Formula; Space group; System; Method; Bulk modulus [GPa]; experiment
wurtzite zinc sulfide; P6₃mc; at 10 GPa; PET-OMAD-S (machine-learned potential); 121; ZnS (P63mc) at ambient pressure: bulk modulus 76 GPa (single crystal)
SnCdSe₂; R3̄m; -; PBEsol; 63; -
Ga₂NP; P4̄m2; -; PBEsol; 118; -
TaWMo₂; Cmm2; -; r2SCAN; 265; -
InAl₂N₃; P3m1; -; PBEsol; 174; -
MgZnAl₄O₈; F4̄3m; -; PET-OMAD-S (machine-learned potential); 190; -
Cd4SeS3; Cm; -; PBEsol; 59; -
Nb₃MoN₄; P6̄m2; -; PBEsol; 348; -
sphalerite zinc selenide; -; at 3 GPa; PBEsol; 79; ZnSe (zincblende, F-43m) at ambient pressure: bulk modulus 62.4 GPa
vacancy-ordered double perovskite cesium tin(IV) iodide; -; -; PET-MAD-S 1.6 (machine-learned potential); 10; -
HfTa2C3; P-3m1; -; PBEsol; 312; -
WGeTa; I4mm; -; SevenNet-l3i5 (machine-learned potential); 237; -